Experimentally, SiO2 (quartz, P3121) has a mean surface energy of 0.78 J/m² (powder). PBE+D4 predicts that the (0001) facet of α-quartz silica (5.5 Å thick film) (remark: doubtful: it includes the strain energy of another functional's geometry) has a surface energy σ of 2.40 J/m^2.
PBE+D3 gives the (110) facet of chalcopyrite GaP<sub>0.5</sub>As<sub>0.5</sub> (13.7 Å thick film) an IP of 5.10 eV.
DFT (PBE) predicts that the (11-20) facet of ordered Cs<sub>0.5</sub>Rb<sub>0.5</sub>H (R-3m) (6.6 Å thick film) has an IP of 2.96 eV.
DFT (PBE) predicts that Al<sub>2</sub>IrMg (Fm-3m) has a density of states within about 0.4 eV of the Fermi energy of 0.242 states/eV per atom.
DFT (PBE) predicts that the (100) surface of IrO2 (P42/mnm) (4.5 Å film) has a density of states within about 0.2 eV of the Fermi energy of 0.875 states/eV per atom.
DFT (PBEsol) predicts that In<sub>6</sub>Au<sub>3</sub>Cu<sub>2</sub>Co (P2/m) has a density of states within about 0.4 eV of the Fermi energy of 0.407 states/eV per atom and a ΔH<sub>mix</sub> relative to CoAuIn<sub>2</sub> (Cmmm) and CuAuIn<sub>2</sub> (Cmmm) of -16.83 meV/atom.
As measured, unstrained HfO2 (amorphous) has a band gap of 5.7 eV (electron energy loss spectroscopy). DFT (PBEsol) predicts that tetragonal hafnium oxide (+0.5% biaxial strain in the (001) plane) has a computed largest spacing between adjacent energy levels near the Fermi level of 4.518 eV and a computed energy gap between occupied and unoccupied states of 4.518 eV.
DFT (PBE) gives the (11-20) facet of TiZrCS (R3m) (6.7 Å thick film) a density of states within about 0.2 eV of the Fermi energy of 0.584 states/eV per atom.
SevenNet-l3i5 (machine-learned potential) gives the (0001) facet of hexagonal tantalum disilicide (6.6 Å thick film) a surface energy σ of 1.71 J/m^2.
GFN1-xTB (tight binding) gives MoSi<sub>3</sub>C<sub>4</sub> (P3m1) a density of states within about 0.4 eV of the Fermi energy of 0.381 states/eV per atom.
DFT (PBE) gives LuSc3Ga2Al2O12 (R3) a V/N of 10.7 Å³/atom.
PET-OMAD-S (machine-learned potential) gives the (11-20) facet of dicalcium nitride (Ca<sub>2</sub>N) (R-3m) (5.3 Å thick film) a surface energy σ of 0.73 J/m^2.
DFT (r2SCAN) predicts that As substituting for Si (next to 4 Si) in Si3Sn (P-4m2) (under +1.6% of biaxial strain in the (001) plane, 1 in 24) has a computed largest spacing between adjacent energy levels near the Fermi level of 0.317 eV and a computed energy gap between occupied and unoccupied states of 0.000 eV.
SevenNet-l3i5 (machine-learned potential) predicts that the point defect Rh<sub>Al</sub><sup>0</sup> (next to 6 Cu and 2 Rh) in Al<sub>2</sub>CuRh (Pmm2) (24-atom cell, chemical potentials of the pure elements) (remark: doubtful: it relaxed to a cell whose proportions differ from the given one's by over 8%) has a formation energy E<sub>f</sub> of 0.03 eV.
DFT (PBEsol) predicts that the (100) facet of AlIn<sub>2</sub>As<sub>3</sub> (I-4m2) (8.4 Å thick film) has a surface energy σ of 0.62 J/m^2.
Experimentally, the (110) surface of ZnTe (F-43m) has an ionisation energy of 5.76 eV ((110) face). RPBE predicts that the (110) facet of zinc telluride (ZnTe) (F-43m) (4.3 Å thick film) has an IP of 5.17 eV.
Experimentally, InSb (phase not stated) has an electron affinity of 4.59 eV (77 K). hybrid DFT (HSE06) predicts that the (10-10) facet of wurtzite indium antimonide (P6<sub>3</sub>mc) (12.1 Å thick film) has an EA of 3.88 eV.
In the lab, InP (F-43m) shows a volume of 25.27 Å³/atom (diffraction). PET-MAD-S 1.6 (machine-learned potential) gives zinc-blende indium phosphide (F-43m) a V/N of 25.7 Å³/atom.
DFT (PBE) gives the (100) facet of rhodium ditelluride (RhTe<sub>2</sub>) (Pnnm) (10.8 Å thick film) a density of states within about 0.2 eV of the Fermi energy of 0.800 states/eV per atom.
HSE06@PBE predicts that the (010) facet of AlGa<sub>3</sub>PAs<sub>3</sub> (Cm) (4.0 Å thick film) has an IP of 5.84 eV.
DFT (PBE) gives the point defect V<sub>Nb</sub><sup>0</sup> (site 2 of 3) in Nb<sub>6</sub>TaP<sub>7</sub> (P-6m2) (42-atom supercell) a computed energy gap between occupied and unoccupied states of 0.000 eV.
DFT (r2SCAN) gives the point defect As<sub>S</sub> (next to 3 Ta) in MoTaS<sub>4</sub> (P-6m2) (25% As doping, -1.2% biaxial strain in the (0001) plane) (remark: doubtful) a density of states within about 0.4 eV of the Fermi energy of 0.303 states/eV per atom.
DFT-LDA gives AlInO<sub>3</sub> (C2/m) (remark: doubtful) an orientationally averaged effective hole mass (harmonic average) of 9.033 mₑ.
DFT (r2SCAN) gives Ta2WCo9 (R3m) a density of states within about 0.4 eV of the Fermi energy of 0.820 states/eV per atom.
optB88-vdW gives Nb<sub>3</sub>Ti<sub>7</sub>Si<sub>6</sub> (P-62m) a density of states within about 0.4 eV of the Fermi energy of 0.859 states/eV per atom.
SevenNet-0 (machine-learned potential) predicts that the point defect V<sub>Sn</sub><sup>0</sup> (site 1 of 2) in Sn<sub>2</sub>ZnMgO<sub>6</sub> (R3) (40-atom cell, chemical potentials of the pure elements) has a formation energy E<sub>f</sub> of 9.32 eV.
DFT (PBEsol) predicts that NaLiTaNbO6 (R3) has a ΔH<sub>f</sub> of -2.64 eV per atom.
DFT (r2SCAN) predicts that La4HfTi3O14 (R-3m) has a computed energy gap of 3.42 eV.
DFT (PBE) gives the (110) surface of MnFe2Ni3 (Pmmm) (8.1 Å film) a WF of 4.62 eV.
DFT (PBEsol) gives the point defect Vac<sub>Ti</sub><sup>0</sup> (next to 6 N) in VTi<sub>2</sub>CN<sub>2</sub> (P3m1) (24-atom cell, chemical potentials of the pure elements) a formation energy E<sub>f</sub> of 3.94 eV.
DFT (PBE) gives Zn<sub>2</sub>Be<sub>2</sub>Se<sub>3</sub>Te (Pmm2) a polycrystalline shear modulus in the Voigt-Reuss-Hill approximation of 34.65 GPa, an aggregate Young's modulus Y (VRH) of 87.36 GPa, a largest normal-mode wavenumber at the simulation cell's Brillouin-zone center of 491.7 cm⁻¹, a ν<sub>H</sub> of 0.261, a polycrystalline longitudinal sound velocity of 4.670 km/s and an aggregate shear-wave velocity V<sub>S</sub> of 2.657 km/s.
DFT (r2SCAN) predicts that the (010) facet of SnSi<sub>2</sub>CGe<sub>2</sub> (Cm) (3.7 Å thick film) (remark: doubtful: it includes the strain energy of another functional's geometry) has a surface energy σ of 0.71 J/m^2.